Calculated properties

| formula | space group | experiment | method | result |
|---|---|---|---|---|
| CaSbSe2F | P4/nmm | - | r2SCAN+rVV10 | F 2p PDOS per atom integrated over occupied states 5.8; occupied F 2p band center relative to the Fermi level -6.23 eV |
| Cu3Au-type Ni₃Sn | - | - | DFT (r2SCAN) | d_NN(Ni–Ni) 2.61 Å; shortest Ni–Sn distance 2.61 Å |
| tetragonal Sc₅Ni₂PtIn₂ | P4/mbm | - | DFT (r2SCAN) | ρλ figure of merit along the worst transport axis 21.8 ×10⁻¹⁶ Ω m² |
| tetragonal YPt₆Ga | P4/mmm | - | DFT (r2SCAN) | absorptive part of the interband relative permittivity at 3 eV 17; absorptive part of the interband relative permittivity at 5 eV 8.7 |
| Ba2CaIrO6 | Fm-3m | - | DFT (r2SCAN) | mean Bader basin volume V_Bader of Ba 22.9 Å³; mean Bader basin volume V_Bader of Ca 10.6 Å³; mean Bader basin volume V_Bader of Ir 10.2 Å³; mean Bader basin volume V_Bader of O 13.3 Å³ |
| Ba2Ni | P42/mnm | - | DFT (r2SCAN) | unscreened intraband plasma energy 1.99 eV; lowest unscreened intraband plasma energy over electric-field directions 1.93 eV; lowest plasmon frequency 7.63 eV; plasmonic FOM (−Re ε/Im ε) at 633 nm 0.33; solar absorptance α_s (opaque) 46 %; VLT (10 nm film) 36 % |
| tetragonal Pd₄Ag₃Sb | I4/mmm | - | DFT (r2SCAN) | unscreened intraband plasma energy 5.45 eV; lowest unscreened intraband plasma energy over electric-field directions 4.76 eV; plasmonic FOM (−Re ε/Im ε) at 633 nm 0.38; solar absorptance α_s (opaque) 37 %; VLT (10 nm film) 30 %; spectral width of the hyperbolic regime 0.00 eV |
| monoclinic TaNb₆Mo₃ | P2₁/m | - | DFT (r2SCAN) | Fermi-level DOS projected onto Ta 5d orbitals (per eV per Ta atom) 1.03; Fermi-level DOS projected onto Nb 4d orbitals (per eV per Nb atom) 0.81; Fermi-level DOS projected onto Mo 4d orbitals (per eV per Mo atom) 0.66 |
| triclinic C₆H₅ClN₂O₂ | P1̄ | volume 11.07 Å³/atom (295 K, diffraction) | r2SCAN+rVV10 | average volume per atom 10.2 Å³/atom |
| rhombohedral Pd₃AuP₈ | R3̄ | - | DFT (r2SCAN) | electronic density of states at the Fermi level N(E_F) 0.43 per eV per atom |
| monoclinic Ba₂RhRuO₆ | C2/m | - | DFT (r2SCAN) | effective valence band density of states (300 K) 4e+19 per cm³; energy offset ΔE to the next same-spin valence band 0.00 eV; energy offset to the valence-band maximum of the other spin channel 0.17 eV |
| tetragonal Ag₁₅Al₄Sn | P4/mmm | - | DFT (r2SCAN) | unscreened intraband plasma energy 7.33 eV; lowest unscreened intraband plasma energy over electric-field directions 6.69 eV; plasmonic FOM (−Re ε/Im ε) at 633 nm 1.7; solar absorptance α_s (opaque) 19 %; VLT (10 nm film) 37 %; spectral width of the hyperbolic regime 0.00 eV |
| tetragonal Ba₂Pt₄Ga₃Sn | P4̄m2 | - | DFT (r2SCAN) | unscreened intraband plasma energy 4.22 eV; lowest unscreened intraband plasma energy over electric-field directions 2.27 eV; lowest plasmon frequency 11.87 eV; plasmonic FOM (−Re ε/Im ε) at 633 nm 0.69; solar absorptance α_s (opaque) 36 %; VLT (10 nm film) 34 % |
| TbCuGe | P63mc | - | DFT (r2SCAN) | absorptive part of the interband relative permittivity at 0.5 eV 9.8; absorptive part of the interband relative permittivity at 0.75 eV 7.1; absorptive part of the interband relative permittivity at 1 eV 15; absorptive part of the interband relative permittivity at 1.25 eV 56; absorptive part of the interband relative permittivity at 1.5 eV 28; absorptive part of the interband relative permittivity at 2 eV 19 |
| TaW | Imma | - | DFT (r2SCAN) | CIELAB lightness L* 78; redness (a*) 1; CIELAB b* 2; metric chroma C*_ab 2 |
| hexagonal SrZnAl | P6̄m2 | - | DFT (r2SCAN) | average Bader charge of Sr 1.33 e; average Bader charge of Zn -1.06 e; average Bader charge of Al -0.28 e |